Simulation summary

Formula & Symmetry & Case & Functional & Remark & Mean atomic volume [Å³ per atom] & experimental value \\
\hline
LiCaAgAl & F-43m & - & GGA-PBEsol & - & 19 & - \\
C5Si & P-3m1 & - & GGA-PBEsol & - & 7 & - \\
orthorhombic barium titanate & - & uniaxially strained by +2% along [010] & SevenNet-0 (machine-learned potential) & - & 14 & unstrained BaTiO3 (Amm2): volume = 12.85 Å³/atom (diffraction) \\
monoclinic ordered Hf$_{0.125}$Ti$_{0.875}$N & P2/m & -1.5% isotropic strain within the (100) plane & PET-OMAD-S (machine-learned potential) & - & 9 & - \\
triclinic SnGeSi$_{4}$ & P$\bar{1}$ & uniaxially strained by -1.5% along [010] & GFN1-xTB (tight binding) & - & 24 & - \\
tetragonal Gd$_{2}$MnFeSi$_{2}$ (gadolinium manganese iron silicide) & P$\bar{4}$m2 & - & SevenNet-l3i5 (machine-learned potential) & - & 18 & - \\
layered hexagonal aluminum nitride & P6$_{3}$/mmc & uniaxially strained by +2.4% along [0001] & GGA-PBE & - & 10 & unstrained AlN (P63mc): volume = 10.43 Å³/atom (diffraction) \\
tetragonal zirconium disulfide & P4$_{2}$/nmc & - & r2SCAN meta-GGA & - & 21 & - \\
hexagonal NdNiPdAl$_{3}$ intermetallic & P6$_{3}$/mmc & - & GGA-PBEsol & - & 17 & - \\
trigonal magnesium tin nitride & P3m1 & - & DFT-LDA & - & 14 & - \\
wurtzite gallium arsenide & P6$_{3}$mc & - & r2SCAN meta-GGA & - & 23 & GaAs (F-43m): volume = 22.59 Å³/atom (diffraction) \\
cubic Ni$_{2}$CoSn intermetallic & F$\bar{4}$3m & - & GGA-PBE & not the ground state & 13 & - \\
monoclinic hafnium molybdate & C2/c & -2% isotropic strain within the (001) plane & SevenNet-0 (machine-learned potential) & - & 13 & - \\
orthorhombic SrTaNb$_{2}$O$_{6}$ (strontium tantalum niobium oxide) & Amm2 & -1% isotropic strain within the (100) plane & DFT-LDA & - & 12 & - \\
hexagonal germanium selenide & P6$_{3}$mc & at 2 GPa & r2SCAN meta-GGA & - & 27 & GeSe (Pnma) at ambient pressure: volume = 22.57 Å³/atom (diffraction) \\
monoclinic ordered Sn$_{0.5}$Si$_{0.5}$O$_{2}$ & C2 & - & vdW-DF & - & 17 & - \\